DFT results

According to PET-OMat-S (machine-learned potential), ordered CoP0.5As0.5 in P-6m2, no. 187 has a c44 of 94.02 GPa, a Voigt-Reuss-Hill Poisson ratio ν_VRH of 0.338, a vL (polycrystal) of 6.085 km s⁻¹, a polycrystalline transverse sound velocity of 3.013 km s⁻¹ and an elastic-constant Debye temperature TD of 429.0 K.

At the GFN1-xTB (tight binding) level, beta-trisilicon tetranitride ((10-10) in-plane biaxial strain of +2%, no out-of-plane cell relaxation) shows a computed band-gap energy of 4.73 eV. In experiments on unstrained Si3N4 (amorphous), the band gap is 5.0 eV (stoichiometric).

According to r2SCAN meta-GGA, ZnSiN2 in P3m1 (-1.6% uniaxial strain along [1-100]) has a computed lowest direct bandgap of 1.119 eV.

At the GGA-PBEsol level, perovskite barium metastannate shows an atomic volume of 14.1 Å³ per atom. In experiments on it, the volume is 13.87 Å³/atom (diffraction).